DFT results

Task: estimate the r2SCAN+rVV10 and r2SCAN result for S4I2O15 [P1, No. 1] (remark: signs depend on the cell's orientation).
Answer: piezoelectric stress coefficient e11 -0.07 C/m², piezoelectric stress coefficient e12 -0.14 C/m², piezoelectric stress coefficient e13 -0.03 C/m², piezoelectric stress coefficient e14 -0.07 C/m², piezoelectric stress coefficient e15 0.03 C/m² and piezoelectric stress coefficient e16 0.10 C/m²

Task: estimate the DFT (r2SCAN) result for lanthanum zinc aluminum sulfide (La3ZnAlS7) [P6_3, No. 173] (remark: signs depend on the cell's orientation).
Answer: d31 coefficient for second-harmonic generation -2.81 pm/V and d33 coefficient for second-harmonic generation 1.19 pm/V

Q: What does r2SCAN+U and HSE06 give for BaFe2O4 [Cmc21]?
A: The maximum thickness-shear electromechanical coupling coefficient k² is 3.1 %, the max. e31,f (clamped film) is 0.47 C/m² and the maximum energy harvesting figure of merit is 2.2 GPa.

Q: What does r2SCAN + SOC give for hole carriers in AlAg2BS4 [I-4, No. 82]?
A: The S at carrier concentration 1e+18 cm⁻³ and T = 300 K is 623 uV/K, the S at carrier concentration 1e+19 cm⁻³ and T = 300 K is 426 uV/K, the S at carrier concentration 1e+20 cm⁻³ and T = 300 K is 239 uV/K and the S at carrier concentration 1e+21 cm⁻³ and T = 300 K is 105 uV/K.

Task: estimate the DFT (r2SCAN) result for the Sr 3d XPS peak of strontium molybdenum oxide (SrMoO3) [P4/mmm, No. 123] (reference: strontium, in space group 225).
Answer: Fermi-level-referenced binding energy (BE) 134.34 eV, core-level shift 0.14 eV, ΔBE (initial-state contribution) -0.96 eV and final-state part of the XPS binding energy shift 1.09 eV

Task: estimate the r2SCAN + SOC result for negative charge carriers (e⁻) in TiTaP3O12 [R3c, No. 161] (remark: The electrons are so heavy that they may hop rather than move in bands, which the calculation assumes).
Answer: S at carrier concentration 1e+18 cm⁻³ and T = 600 K -803 uV/K, S at carrier concentration 1e+19 cm⁻³ and T = 600 K -605 uV/K, S at carrier concentration 1e+20 cm⁻³ and T = 600 K -406 uV/K and S at carrier concentration 1e+21 cm⁻³ and T = 600 K -205 uV/K

Task: estimate the r2SCAN+rVV10 result for strontium magnesium bismuth antimonide (Sr2MgBiSb) [Cmc2_1, No. 36].
Answer: total-energy difference E(nonpolar reference) − E(polar) 54.5 meV atom⁻¹

Task: estimate the r2SCAN+rVV10 result for rubidium potassium sodium sulfide (RbKNa2S2) [P4mm, No. 99].
Answer: rms displacement of S along c at 298 K 0.125 Å and rms displacement of S perpendicular to c at 298 K 0.119 Å

Task: estimate the DFT (r2SCAN) result for CuDy3GeS7 [P6_3, No. 173].
Answer: powder d_eff 4.32 pm/V, largest second-harmonic generation d coefficient for all-parallel polarisations 5.16 pm/V and Miller's rule coefficient Δ 0.019 pm/V

Q: What does DFT (r2SCAN) give for barium strontium yttrium oxide (BaSr2Y6O12) [P-6, No. 174] (absolute temperature 600 K)?
A: The median phonon mean free path for heat conduction is 3.1 nm, the median group velocity of heat-carrying phonons is 2.7 km s⁻¹ and the median lifetime of heat-carrying phonons is 1.4 ps.

Task: estimate the DFT (r2SCAN) result for Al3O4F [Cc, No. 9] (remark: without LO-TO splitting).
Answer: maximum zone-center phonon frequency (no LO-TO splitting) 858 cm-1

Q: What does r2SCAN + SOC give for lutetium gold germanide (LuAuGe) [P6_3mc, No. 186] (remark: The undoped crystal's own electrons and holes change the coefficient by 10 μV/K or more up to 10²⁰ per cm³ at 300 K, up to 10²⁰ at 600 K and up to 10²⁰ at 900 K, and the second set's often at heavier doping and lower temperature too. Those values, of which some even have their sign reversed, hang on the overlap, and on giving electrons and holes the same relaxation time. r2SCAN can close a real gap)?
A: The undoped Seebeck coefficient at 300 K is -46 uV/K, the undoped Seebeck coefficient at 600 K is -49 uV/K and the undoped Seebeck coefficient at 900 K is -41 uV/K.

Q: What does r2SCAN+U give for inverse spinel Co2CuO4 [Imma, No. 74] (absolute temperature 600 K)?
A: The a-axis lattice thermal conductivity is 19 W/m-K, the b-axis lattice thermal conductivity is 17 W/m-K and the c-axis phonon thermal conductivity kph is 17 W/m-K.

Task: estimate the DFT (r2SCAN) result for Sc4SbTe3 [I4/mmm, No. 139].
Answer: total e–ph coupling constant 0.40, share of the total EPC constant due to the three lowest-frequency phonon branches 16 %, superconducting Tc 0.25 K, superconducting critical temperature Tc (anisotropic calculation) 0.72 K, critical temperature Tc estimated with McMillan's equation 0.29 K and superconducting transition temperature from the Allen–Dynes formula 0.29 K

Task: estimate the DFT (r2SCAN) result for Na2SbF5 [P2_12_12_1, No. 19].
Answer: elastic constant C44 10.0 GPa, elastic constant C55 13.4 GPa and elastic constant C66 15.1 GPa

When MgWO4 (P2/c) is measured, the refractive index is 2.0478 (at 633 nm, middle principal value, prism coupler).
Q: What does DFT (r2SCAN) give for MgWO4 [Pbcn]?
A: The ε_inf is 4.16, the ionic dielectric constant is 10.1, the index of refraction (n) is 2.04, the birefringence Δn is 0.135, the reflectance in the transparent region below the gap is 0.117 and the high-frequency polarizability α∞ is 8.20 Å³ per formula unit.